{"formula": "NiAs-type MoN", "sg": "P63/mmc", "xc": "PBEsol", "volume [Å³ per atom]": 9.8, "experimental value": "MoN (P63mc): volume = 10.01 Å³/atom (diffraction)"}
{"formula": "Ti3MoSi8", "sg": "Amm2", "xc": "LDA", "volume [Å³ per atom]": 13.5}
{"formula": "MgCu2O3", "sg": "P3m1", "xc": "PET-OMat-S (machine-learned potential)", "volume [Å³ per atom]": 11.8, "experimental value": "MgCu2O3 (Pmmn): volume = 9.94 Å³/atom (diffraction)"}
{"formula": "Cs2PtAuO6", "sg": "Fm-3m", "xc": "PBE", "volume [Å³ per atom]": 15.4}
{"formula": "ZnGeAs2", "sg": "R3m", "xc": "PET-MAD-S 1.6 (machine-learned potential)", "volume [Å³ per atom]": 22.8, "experimental value": "ZnGeAs2 (I-42d): volume = 22.40 Å³/atom (diffraction)"}
{"formula": "FePtNi6", "sg": "Fm-3m", "xc": "PBE", "volume [Å³ per atom]": 11.7}
{"formula": "delta′-Ti2N", "sg": "I41/amd", "case": "at 2.5 GPa", "xc": "GFN1-xTB (tight binding)", "volume [Å³ per atom]": 12.1, "experimental value": "Ti2N (I41/amd) at ambient pressure: volume = 12.58 Å³/atom (diffraction)"}
{"formula": "CsV3NbO9", "sg": "Pmn21", "xc": "PBE+U", "volume [Å³ per atom]": 13.6}
{"formula": "ZnSiN2", "sg": "R3m", "case": "+0.5% biaxial strain in the (0001) plane", "xc": "PBE", "volume [Å³ per atom]": 10.9}
{"formula": "Pb2Sn4SSe5", "sg": "Cm", "case": "-0.5% uniaxial deformation along [001]", "xc": "MACE-MPA-0 (machine-learned potential)", "volume [Å³ per atom]": 28.1}
{"formula": "VCr3B3C", "sg": "Amm2", "case": "-0.8% isotropic strain within the (001) plane", "xc": "MACE-MPA-0 (machine-learned potential)", "volume [Å³ per atom]": 8.1}
{"formula": "Zr2N2O", "sg": "P21/m", "case": "-1.5% isotropic strain within the (001) plane", "xc": "PET-MAD-S 1.6 (machine-learned potential)", "volume [Å³ per atom]": 12.6}
{"formula": "NaLaSn2O6", "sg": "I-42m", "case": "+1% isotropic strain within the (110) plane", "xc": "PBEsol", "volume [Å³ per atom]": 13.0}
{"formula": "gamma-Bi2Sn2O7", "case": "-2% uniaxial deformation along [001]", "xc": "PBE", "volume [Å³ per atom]": 14.0}
{"formula": "ordered Si0.5Ge2.5P4", "sg": "Cc", "xc": "PET-OMat-S+D3(BJ) (machine-learned potential)", "volume [Å³ per atom]": 20.7}
{"formula": "Y2ScBN4", "sg": "Cm", "xc": "r2SCAN+rVV10", "remark": "doubtful: it relaxed to a cell whose proportions differ from the given one's by over 8%", "volume [Å³ per atom]": 16.2}